r2SCAN meta-GGA run on SnO₂ (P3₂21) finished: atomic volume = 16.7 Å^3/atom [experiment: SnO2 (P42/mnm): volume = 11.91 Å³/atom (diffraction)]
DFT (PBEsol) run on Ta₂VTi₂C₅ (R3̄m), under biaxial strain of +1.5% in the (0001) plane finished: atomic volume = 10.3 Å^3/atom
DFT (PBE) run on zinc-blende Si₀.₅Ge₀.₅ finished: atomic volume = 22.1 Å^3/atom
SevenNet-0 (machine-learned potential) run on In₂Ir (Fddd), under biaxial strain of -1.6% in the (010) plane finished: atomic volume = 20.4 Å^3/atom
DFT-LDA run on rock-salt SrS finished: atomic volume = 25.8 Å^3/atom [experiment: volume = 27.14 Å³/atom (diffraction)]
DFT (PBEsol) run on Ti₂LaNaO₆ (Amm2), under biaxial strain of -1.2% in the (010) plane finished: atomic volume = 11.4 Å^3/atom
MACE-MPA-0 (machine-learned potential) run on TiSiO₄ (P2) finished: atomic volume = 16.1 Å^3/atom
MACE-MPA-0+D3(BJ) (machine-learned potential) run on SnMgO₂ (P4mm) finished: atomic volume = 17.1 Å^3/atom
MACE-MPA-0 (machine-learned potential) run on Ga3BSb4 (R3m) finished: atomic volume = 26.8 Å^3/atom
PET-OMAD-S+D3(BJ) (machine-learned potential) run on ZnTe (F4̄3m) finished: atomic volume = 27.0 Å^3/atom [experiment: volume = 28.22 Å³/atom (diffraction)]
DFT (PBEsol) run on Sc3In2N5 (I4/mmm) finished: atomic volume = 11.8 Å^3/atom
DFT-LDA run on GeSb₂Se₄ (I4̄m2) finished: atomic volume = 24.9 Å^3/atom
PBE+D3(BJ) run on TaWS2Se2 (P-6m2) finished: atomic volume = 19.2 Å^3/atom
DFT (PBEsol) run on NaK₂Cl₃ (P3̄m1), under biaxial strain of -0.75% in the (0001) plane finished: atomic volume = 27.2 Å^3/atom
DFT (PBEsol) run on B2 AlNi (Pm-3m) finished: atomic volume = 11.7 Å^3/atom [experiment: volume = 11.96 Å³/atom (diffraction)]
SCAN run on Pb₂SrSi₂ (P3̄m1) finished: atomic volume = 29.0 Å^3/atom